Computed values

We ran DFT (PBEsol) on Cd2Br3Cl3 [C2] (at 1.5 GPa) and found that its average volume per atom is 27 Å³/atom.

When InAl2GaAsBi3 [Pm] (at 1 GPa) is calculated with DFT (r2SCAN), the average volume per atom is 30 Å³/atom.

We ran hybrid DFT (HSE06) on Y3Ni2Au [P4/mmm] and found that its average volume per atom is 21 Å³/atom.

We ran BEEF-vdW on SnAs3 [Pmm2] and found that its average volume per atom is 25 Å³/atom.

When As4O7 [P-1] is calculated with MACE-MPA-0+D3(BJ) (machine-learned potential), the average volume per atom is 14 Å³/atom.

We ran WC on ZrInZn2 [I-4m2] and found that its average volume per atom is 18 Å³/atom.

When BeZn5SSe5 [Pm] (at 0.5 GPa) is calculated with DFT (PBEsol), the average volume per atom is 21 Å³/atom.

We ran HISS on WSiO4 [I4_1md] and found that its average volume per atom is 9 Å³/atom.

We ran DFT-LDA on Sn2GeSe3 [Cm] and found that its average volume per atom is 24 Å³/atom.

When Cu3Au-type VIr3 is calculated with MACE-MPA-0 (machine-learned potential), the average volume per atom is 14 Å³/atom. In the lab, it shows a volume of 13.83 Å³/atom (diffraction).

We ran DFT (r2SCAN) on Ba10CaLa [I4/mmm] (-2% biaxial strain parallel to (100)) and found that its average volume per atom is 58 Å³/atom.

We ran DFT (PBEsol) on Mo2InGaO6 [Pm] and found that its average volume per atom is 13 Å³/atom.